At the PBEsol with the coupling to phonons level, CdPt5Sb (P4/mmm, no. 123) shows a linear specific heat coefficient of 8.75 mJ/(mol K²).
According to G₀W₀@r2SCAN (with r2SCAN's spin-orbit coupling added), SbTeCl (P3m1, no. 156) has a calculated direct bandgap E_g,dir (G0W0 with SOC) of 1.50 eV and a lowest direct bandgap relative to the fundamental bandgap (one-shot GW with spin-orbit interaction) of 0.03 eV.
According to DD-r2SCANH with spin-orbit coupling, NbSBr2 (C2, no. 5) has a calculated band-gap energy of 2.0 eV.
At the r²SCAN level, Pb6GaK2 (P-3m1, no. 164) shows a net spin moment of 0.0 μ_B/atom.
At the r2SCAN+rVV10 level, ThSe (Fm-3m) shows a ratio of the second-largest to the largest principal plasma energy of 1.
According to r²SCAN, LuScAl2 (Fm-3m) has a formation energy of -0.4 eV per atom.
At the PBEsol, from the optical spectrum level, ZnPt2Li2Ge2 (Pmm2, no. 25) (wavelength: 633, thickness: 10) shows a plasma frequency ω_p of the free electrons of 6.78 eV.
According to PET-MAD, in a cluster expansion on structures that the potential relaxed and DFT didn't, Ba3Pt2Bi2I (R-3m) (pair: Bi Pt) has a disordering temperature from a cluster expansion fitted to a machine-learning potential of 2093 K, a temperature for complete loss of chemical long-range order from an MLIP cluster expansion (CE) of 2235 K, a fraction of antisite defects at 1000 K (ML potential cluster expansion) of 0.0 % and an E_ord (MLIP-CE) of 84 meV per atom.
According to r²SCAN, RuScLu2C4 (Immm, no. 71) has a theoretical density of 9.10 g/cm³, an energy relative to competing phases of 3 meV per atom, a cohesive energy E_c of 6.69 eV per atom and an electronic DOS g(E_F) of 0.35 per eV per atom.
At the r²SCAN level, Ga3Ni4Si (R3, no. 146) shows a hyperbolic bandwidth of 0.00 eV, a C*_ab of 4, a lightness in CIE L*a*b* colour space of 78, a redness (a*) of 0.00, a color coordinate b* of 4 and a smallest principal plasma frequency ħω_p of 4.15 eV.
At the r²SCAN level, Ga2Ca3Si3O12 garnet shows a V/N of 11 Å³ per atom. Experiment gives Ga2Ca3Si3O12 (Ia-3d) a volume of 10.85 Å³/atom (diffraction).
According to r²SCAN, SnSc (I41/amd, no. 141) has a theoretical density of 5.72 g/cm³, an energy relative to competing phases of 50 meV per atom, a cohesive energy E_c of 4.29 eV per atom and an electronic DOS g(E_F) of 0.84 per eV per atom.
According to r²SCAN, Ni2Si3P5 (Imm2) has a V/N of 17 Å³ per atom.
At the r2SCAN+rVV10 level, Zn5Sb2Br4 (I-4, no. 82) shows a formation energy of -0.5 eV per atom.
According to r²SCAN, NbBO4 (I41/amd, no. 141) has a total (electronic + ionic) dielectric constant of 17.
At the phonons alone in PBEsol, at 300 K level, Ti2ScN3 (Immm, no. 71) shows an electron mean free path λ (300 K) of 5.7 nm.